{"compound": "Fe1 Ge2 Mg1 Zr1", "space_group": "C2/m", "method": "PBEsol", "atomic volume [Å^3/atom]": 16.3}
{"compound": "WMo5N3", "space_group": "P3m1", "system": "+1% biaxial strain in the (0001) plane", "method": "r2SCAN", "atomic volume [Å^3/atom]": 12.1}
{"compound": "Cd1 La2 O6 Pt1", "space_group": "R3̄", "system": "-2.4% [11̄00] uniaxial strain", "method": "HSE06", "atomic volume [Å^3/atom]": 13.7}
{"compound": "C4 Fe3 Mn1", "space_group": "Pmm2", "method": "PET-OMat-S (machine-learned potential)", "atomic volume [Å^3/atom]": 7.8}
{"compound": "C2 Mo2 N4 Nb3 W1", "space_group": "Cm", "method": "r²SCAN+rVV10", "atomic volume [Å^3/atom]": 10.5}
{"compound": "Br5 Lu2", "space_group": "P2₁/m", "system": "+1.5% [010] uniaxial strain", "method": "HSE06+D3(BJ)", "atomic volume [Å^3/atom]": 27.1}
{"compound": "Sn2O3H2", "space_group": "R-3", "method": "LDA", "atomic volume [Å^3/atom]": 12.3}
{"compound": "Fe5 Hf1", "space_group": "F4̄3m", "system": "under biaxial strain of -2% in the (001) plane", "method": "PBEsol", "atomic volume [Å^3/atom]": 12.2}
{"compound": "Ag2 Ni1", "space_group": "C2/m", "system": "pressure: 16 GPa", "method": "r2SCAN", "atomic volume [Å^3/atom]": 13.6}
{"compound": "Bi1 Ge2 Sc3 Te8", "space_group": "Pm", "system": "+0.5% [010] uniaxial strain", "method": "rev-vdW-DF2", "atomic volume [Å^3/atom]": 30.1}
{"compound": "Ag1 Al3 Cu3", "space_group": "R3", "method": "PBEsol", "atomic volume [Å^3/atom]": 13.6}
{"compound": "CsCl-type magnesium oxide", "method": "WC", "atomic volume [Å^3/atom]": 9.2, "observed": "MgO (Fm-3m): volume = 9.34 Å³/atom (300 K, diffraction)"}
{"compound": "Cu1 Ti2 V3", "space_group": "R3̄m", "method": "PBEsol", "atomic volume [Å^3/atom]": 14.0}
{"compound": "Bi2 Hf1 Sb1", "space_group": "Cmc2₁", "method": "MACE-MPA-0 (machine-learned potential)", "atomic volume [Å^3/atom]": 26.7}
{"compound": "Fe2 Ni9 Pb1", "space_group": "P4/mmm", "method": "rVV10", "atomic volume [Å^3/atom]": 12.3}
{"compound": "MgYPd", "space_group": "P63/mmc", "method": "PBEsol", "atomic volume [Å^3/atom]": 20.9}